With GGA-PBEsol, we obtain for Mo2Ti2Si3Ge in Pm a density of 6.227 g/cm³, a mean distance to the nearest neighbour of 2.564 Å, a lattice constant a of 5.108 Å, a lattice constant b of 2.951 Å, a lattice constant c of 7.863 Å and a β of the conventional cell of 90.00 °. With GGA-PBEsol, we obtain for tetragonal lead zirconium tin oxide Pb₂ZrSnO₆ in P4/mmm, no. 123 a volume of 13.9 Å³/atom. With GGA-PBEsol, we obtain for Hg2MgZn3Se6 in Cm an electron effective mass of 0.06 m_e. Calculations on Cd3B2Pb3C2 in P-6m2 with LDA yield a density of states within about 0.2 eV of the Fermi level of 0.428 states/eV per atom. Calculations on rhombohedral LiSbSe₂ in R3̄m, no. 166 with GGA-PBEsol yield an elastic Debye temperature of 261.2 K. Calculations on HfTaAlC in P-3m1 with GGA-PBEsol yield a volume of 15.2 Å³/atom. Calculations on hexagonal ordered CdS₀.₅Se₀.₅ in P6̄m2, no. 187 with SevenNet-0 (machine-learned potential) yield a volume of 22.6 Å³/atom. With r²SCAN, we obtain for tetragonal intermetallic Fe₂PtPd in P4/mmm, no. 123 a magnetic moment of 1.76 μB/atom. Calculations on hexagonal ordered FeSn₀.₅Si₀.₅ in P6̄m2, no. 187 (P = 6 GPa) with r²SCAN yield a density of states within about 0.4 eV of the Fermi level of 0.590 states/eV per atom, a spin polarisation near the Fermi level of -20.39 % and a largest spin moment on one atom of 1.944 μB. With SCAN, we obtain for a free-standing 2D crystal of barium tin oxide Ba₃SnO₄ (fixed Sr₃SnO₄ cell) a calculated band gap of 0.41 eV. With GGA-PBEsol, we obtain for rhombohedral ordered Sn₀.₃Si₀.₇ in R3m, no. 160 a lowest optical phonon at the zone centre (negative if imaginary) of 43.67 cm⁻¹. With GFN1-xTB (tight binding), we obtain for monoclinic zirconium titanium nitride ZrTi₅N₆ in C2/m, no. 12 (uniaxial strain ∥ [100]: +2.4%, transverse dimensions constant) an energy relative to the unstrained cell of 6.781 meV/atom and a uniaxial stress, positive in tension of 8.486 GPa. With GGA-PBE, we obtain for orthorhombic intermetallic Dy₃Co₆In₅ in Immm, no. 71 a volume of 18.6 Å³/atom. Calculations on FePt2Ni in P4/mmm (+1.5% shear strain between [100] and [001]) with revPBE yield a calculated band gap of 0.00 eV. With LDA, we obtain for monoclinic ordered Ga₀.₅Al₁.₅BAs₃ in Cm, no. 8 ((001) plane strained biaxially by -1.5%, remaining dimensions unchanged) a hole mass (harmonic mean over directions) of 0.218 m_e. Calculations on tetragonal lead zirconium oxide Pb₃Zr₂O₇ in I4/mmm, no. 139 with GGA-PBE yield a calculated band gap of 2.03 eV. Calculations on 2H-gallium(III) arsenide with r²SCAN yield a volume of 22.8 Å³/atom. Experiment gives GaAs (F-43m) a volume of 22.59 Å³/atom (diffraction). With GGA-PBEsol, we obtain for monoclinic GeSiSb₂O in Cc, no. 9 (uniaxial [001] strain of +1%) a volume of 24.0 Å³/atom. Calculations on monoclinic hafnium zirconium molybdenum nitride HfZr₂MoN₄ in C2/m, no. 12 with GGA-PBEsol yield a volume of 11.2 Å³/atom. With GGA-PBE, we obtain for a free-standing 2D crystal of lead titanium bromide PbTiBr₆ (uniaxial strain of +3.2% parallel to the shortest primitive vector, no Poisson relaxation) an electron affinity of 5.11 eV. With rigid-ion Morse (force field), we obtain for Sc2ZnSnO6 in P-6m2 (at 8 GPa) a volume of 11.8 Å³/atom. Calculations on tetragonal intermetallic TiTaMo₂ in P4/mmm, no. 123 (fixed TiTaRu₂ cell) with PET-OMat-S (machine-learned potential) yield a lowest optical phonon at the zone centre (negative if imaginary) of 128.0 cm⁻¹. Calculations on monoclinic Bi₆Se₂Te₇ in C2/m, no. 12 with LDA yield a calculated smallest direct gap of 0.369 eV. Calculations on monoclinic ordered GeS₀.₅Se₀.₂₅Te₀.₂₅ in Pm, no. 6 (biaxially strained by +2% in the (001) plane) with rev-vdW-DF2 yield a hole mass (harmonic mean over directions) of 0.405 m_e and a mean in-plane stress, positive in tension of 1.544 GPa. With r²SCAN, we obtain for orthorhombic ordered Ge₀.₃₇₅Si₀.₆₂₅ in Amm2, no. 38 (biaxially strained by +1.5% in the (001) plane) an energy relative to the unstrained cell of 4.763 meV/atom and a mean in-plane stress, positive in tension of 2.438 GPa. Calculations on tetragonal ordered PbZr₀.₅Ti₀.₅O₃ in P4mm, no. 99 with rev-vdW-DF2 (remark: doubtful) yield an electron effective mass of 1.07 m_e. With revTPSS, we obtain for Mo in Im-3m an elastic constant C44 of 118.3 GPa. Measurements on it find a C44 of 110 GPa (bcc, single crystal, 298 K). With GGA-PBEsol, we obtain for monoclinic titanium vanadium niobium oxide TiV₂NbO₈ in Pm, no. 6 (biaxially strained by +1% in the (010) plane) a density of states within about 0.4 eV of the Fermi level of 0.382 states/eV per atom, a spin polarisation near the Fermi level of 78.51 %, a largest spin moment on one atom of 1.284 μB, an energy relative to the unstrained cell of 2.002 meV/atom and a mean in-plane stress, positive in tension of 2.102 GPa. With AM05, we obtain for Ti2NbVS8 in Pmmm (+4.5% shear strain between [010] and [100]) a density of states within about 0.4 eV of the Fermi level of 0.480 states/eV per atom and a largest spin moment on one atom of 0.000 μB. With LDA, we obtain for a free-standing 2D crystal of GeBi₂Te₄ (remark: doubtful) an ionization potential of 5.36 eV. With LDA, we obtain for rhombohedral Rb₂SeCl₃I₃ in R3m, no. 160 (P = 6 GPa) an electron effective mass of 0.20 m_e. With GGA-PBE, we obtain for tetragonal calcium titanium tin oxide Ca₂TiSnO₆ in P4/mmm, no. 123 (P = 3 GPa) a calculated band gap of 1.87 eV.